Calculated properties

| Formula | Symmetry | Case | Method | Remark | E_f [eV atom⁻¹] | expt. |
|---|---|---|---|---|---|---|
| W2Ta | P-3m1 | - | DFT-PBEsol | doubtful: it includes the strain energy of another functional's geometry | -0.08 | - |
| HfSnSe4 | P2/m | - | DFT (r2SCAN) | doubtful: it includes the strain energy of another functional's geometry | -0.92 | - |
| chromium tantalate | Cmmm | - | AM05 | doubtful: it includes the strain energy of another functional's geometry | -2.35 | - |
| Bi2Sb2Se3Te3 | Pm | - | PET-OMAD-S+D3(BJ) (machine-learned potential) | - | -0.24 | - |
| Sc4AlGaN6 | Cmmm | - | DFT-PBEsol | - | -1.57 | - |
| quartz (silica) | P3121 | - | PW91 | doubtful: it includes the strain energy of another functional's geometry | -2.82 | formation enthalpy = -3.147 eV/atom (low quartz (α-quartz), 298 K) |
| ZrRuN2 | R-3m | - | DFT-PBE | doubtful: it includes the strain energy of another functional's geometry | -0.77 | - |
| demicheleite-(Br) (BiSBr) | Pnma | - | PET-MAD-S 1.6+D3(BJ) (machine-learned potential) | - | -0.80 | formation enthalpy = -0.5811 eV/atom (powder, 298 K, decomposition pressure measurements) |
| indium oxide | Pbcn | - | MACE-MPA-0 (machine-learned potential) | - | -1.70 | In2O3 (Ia-3): formation enthalpy = -222.47 kcal/mol (298 K) |
| B1 indium nitride | - | - | DFT (LDA) | doubtful: it includes the strain energy of another functional's geometry | 0.02 | InN (P63mc): formation enthalpy = -4.2 kcal/mol (298 K) |
| Na2CdSnSe4 | C2/m | - | revPBE | doubtful: it includes the strain energy of another functional's geometry | -0.65 | - |
| bismuth phosphate | Cmcm | - | DFT (LDA) | - | -2.09 | BiPO4 (monoclinic, P21/c): formation enthalpy = -1173 kJ/mol |
| WMoGeSi3 | P4mm | - | DFT-PBE | doubtful: it includes the strain energy of another functional's geometry | -0.30 | - |
| MnCoPtNi | Imma | - | DFT-PBEsol | - | -0.09 | - |
| Fe4HfMnO8 | F-43m | - | DFT (r2SCAN) | not the ground state; doubtful: it includes the strain energy of another functional's geometry | -2.00 | - |
| InAl2GaO6 | R3 | - | DFT-PBE | doubtful: it includes the strain energy of another functional's geometry | -2.26 | - |
| CaF2 | Fm-3m | - | PET-MAD-S 1.6 (machine-learned potential) | - | -4.27 | formation enthalpy = -1219.6 kJ/mol |
| WMoN2 | Pmc21 | - | DFT-PBE | doubtful: it includes the strain energy of another functional's geometry | -0.31 | - |
| MgZnCl4 | C2/m | - | PET-OMAD-S+D3(BJ) (machine-learned potential) | - | -1.60 | - |
| GeSb2STe3 | R3m | sheet, 1 layer | rev-vdW-DF2 | - | -0.10 | - |
| Sc2GeSiO7 | Cm | - | rSCAN | doubtful: it includes the strain energy of another functional's geometry | -3.15 | - |
| HfMoWTiO8 | Pm | - | SCAN | doubtful: it includes the strain energy of another functional's geometry | -2.75 | - |
| In3GaAl2P6 | P1 | - | DFT (r2SCAN) | - | -0.51 | - |
| ZrTiN2I2 | Pmm2 | two-dimensional (2D) nanosheet, 1 layer thick | DFT-PBE | doubtful: it includes the strain energy of another functional's geometry | -1.34 | - |